DFT results

Calculations on hexagonal SeZr in No. 194 with DFT (LDA) yield a volume of 19.0 Å³ per atom. Calculations on MoTiS4 in Cmmm with DFT-PBEsol yield a formation energy of -0.89 eV per atom. With PBE+U, we obtain for rhombohedral CdSe2Zn in No. 160 (on the lattice of CdZnS2) a theoretical band gap of 0.96 eV. When unstrained CdSe2Zn (alloy, F-43m) is measured, the band gap is 2.1 eV (experimental value quoted from Adachi's 2009 compilation). Calculations on HgI in F-43m with rev-vdW-DF2 yield a formation energy of -0.13 eV per atom. In experiments on Hg2I2 (I4/mmm), the formation enthalpy is -121.3 kJ/mol (298 K).